DFT results

PW91 predicts that In (Pm-3m) has a cell volume per atom of 29.7 Å³ per atom. Experimentally, In (I4/mmm) has a volume of 26.02 Å³/atom (diffraction). PBE gives PrLaCo4P4 (P4/mmm) a lattice parameter along the a axis of 3.810 Å and a c of 10.87 Å. PBE+D3 predicts that InGaSSe (R3m) has a calculated bandgap of 0.88 eV. PBEsol predicts that InGaAl2Sb4 (Pmm2) (under 4 GPa) has a harmonic mean of the directional hole effective masses of 0.131 m_0. LDA predicts that SnGeO4 (Cmmm) (-2% equibiaxial strain in (001)) (remark: without LO-TO splitting) has an ω_max(Γ) of 832 1/cm. PBEsol gives LiHS (Pmc21) (-3% uniaxial strain parallel to [010]) a cell volume per atom of 14.9 Å³ per atom. As measured, unstrained LiHS (Pmc21) has a volume of 15.81 Å³/atom (diffraction). PET-OMat-S+D3(BJ) (machine-learned potential) predicts that HfMoO5 (Pm) has a cell volume per atom of 13.6 Å³ per atom. WC gives Hf3CN2 (Cmcm) a calculated bandgap of 0.00 eV.